Ta4C2N in P63/mmc by DFT-r2SCAN -> energy of formation -0.8 eV per atom
Ba2MnPb2 in Ibam by DFT-r2SCAN -> energy of formation -0.5 eV per atom
Ba2ThGeO6 in Fm-3m by DFT-HSE06 -> energy of formation -2.9 eV per atom
K2PdBr2F2 in Pmm2 by r²SCAN+rVV10 -> energy of formation -1.8 eV per atom
Sc8Ru3Rh4 in Pm-3m by DFT-r2SCAN -> energy of formation -0.8 eV per atom
Mn3Cu4As3 in Cmcm by r²SCAN+rVV10 -> energy of formation -0.2 eV per atom
Li2BeO2 in Amm2 by r²SCAN+rVV10 -> energy of formation -2.3 eV per atom
AgReO4 in I41/a by DFT-PBE -> energy of formation -1.3 eV per atom [expt.: formation enthalpy -735.8 kJ/mol (evaluated thermochemical data)]
Ni3Ta2S8 in Fmmm by DFT-PBE -> energy of formation -0.7 eV per atom
Zr3I5Cl in P21/m by r²SCAN+rVV10 -> energy of formation -1.2 eV per atom
Sr2MgS3 in P-3m1 by r²SCAN+rVV10 -> energy of formation -2.2 eV per atom
FrLiMg2Bi2 in P-3m1 by DFT-r2SCAN -> energy of formation -0.5 eV per atom